Simulation summary

At the DFT-HSE06 level, CaBeO2 (I-42d, #122) shows a calculated band gap of 6.74 eV. According to DFT-HSE06, CdI2-type hafnium disulfide has a calculated band gap of 1.94 eV. As measured, it has a band gap of 2.06 eV (an indirect gap, at 20 K, by optical transmittance and thermoreflectance, on a single crystal). At the DFT-HSE06 level, BeZnSn2As4 (I-4) shows a calculated band gap of 1.21 eV. According to an optimally tuned hybrid with spin-orbit coupling, AgCdGaTe3 (C2221) has a calculated band gap of 1.28 eV. At the DFT-HSE06 level, Nd2Ti2O7 (Fd-3m) (remark: 4f levels left out) shows a calculated band gap of 4.47 eV. At the r2SCAN+rVV10 level, CsNbTe3 (P63mc, #186) shows a calculated band gap of 0.00 eV. At the DD-RSH-CAM with spin-orbit coupling level, defect chalcopyrite mercury gallium telluride (I-4, #82) shows a calculated band gap of 1.43 eV. According to DFT-HSE06, Mg2GaSbN4 (Pmn21, #31) has a calculated band gap of 2.64 eV. At the DFT-HSE06 level, Si2Se (Cmcm, #63) shows a calculated band gap of 0.56 eV. According to DD-r2SCANH with spin-orbit coupling, BeGeAsP (Cc) has a calculated band gap of 1.35 eV. At the DFT-HSE06 level, GeSiO4 (I-4) shows a calculated band gap of 6.74 eV. According to DFT-r2SCAN, ZrNb4C4 (I4/m) has a calculated band gap of 0.00 eV. According to DFT-r2SCAN, Sc6As3Se2 (C2/m, #12) has a calculated band gap of 0.00 eV. At the DD-RSH-CAM with spin-orbit coupling level, PbTi2O6 (C2/m) shows a calculated band gap of 2.84 eV. At the DFT-HSE06 level, Cu2BeSiTe4 (I-42m) shows a calculated band gap of 0.82 eV. According to DFT-HSE06, PbBi2O5 (Pnma, #62) has a calculated band gap of 1.97 eV. At the r2SCAN+U level, MgVO3 (P-1, #2) shows a calculated band gap of 1.38 eV. According to DFT-r2SCAN, hexagonal Mn5Si3 has a calculated band gap of 0.00 eV. As measured, it has a band gap of 0 eV (metallic, no gap). According to DFT-r2SCAN, Ca3Ag6In5 (Immm, #71) has a calculated band gap of 0.00 eV. According to DFT-r2SCAN, SrAg2GeTe4 (I222, #23) has a calculated band gap of 0.00 eV. According to DFT-HSE06, ZnGaAsS (R3m, #160) has a calculated band gap of 1.84 eV. According to B3LYP, Ti2GeO6 (P-31m, #162) has a calculated band gap of 3.08 eV. According to DD-r2SCANH with spin-orbit coupling, CaGeTe2 (R-3m) has a calculated band gap of 1.84 eV. At the DD-r2SCANH with spin-orbit coupling level, ordered LiIn0.5Al0.5Te2 (I-4, #82) shows a calculated band gap of 2.75 eV. According to DFT-HSE06, MnBO3 (C2/c, #15) has a calculated band gap of 2.58 eV. At the GW (G0W0@r2SCAN) level, ordered Ba0.5Sr0.5ZrO3 (P4/mmm, #123) (start: r²SCAN) shows a calculated band gap of 5.35 eV. At the DFT-r2SCAN level, Pd5Zn2P (Pmc21) (no spin) shows a calculated band gap of 0.00 eV. At the DFT-HSE06 level, AgCd2AlSe2S2 (Cm, #8) shows a calculated band gap of 1.57 eV. At the DFT-HSE06 level, wolframite-type manganese molybdate (P2/c, #13) shows a calculated band gap of 2.26 eV. At the DFT-HSE06 level, ZnScGaO4 (P4122, #91) shows a calculated band gap of 5.09 eV. At the DFT-HSE06 level, ordered Mg0.5Cd0.25Zn0.25S (I-42m, #121) shows a calculated band gap of 3.46 eV. At the HSE06+D3 level, AgPtPS2 (P21/c, #14) shows a calculated band gap of 1.93 eV.